Crystal  Symmetry  Case  Functional  Remark  Result  experiment
ordered Ba0.5Sr0.5TiO3  No. 160  -2% biaxial strain in the (0001) plane  PBEsol  without LO-TO splitting  highest zone-center phonon frequency 821 cm⁻¹  -
PbCl2  No. 186  -  rev-vdW-DF2  -  volume 30.6 Å³ per atom  PbCl2 (Pnma): volume = 25.91 Å³/atom (diffraction)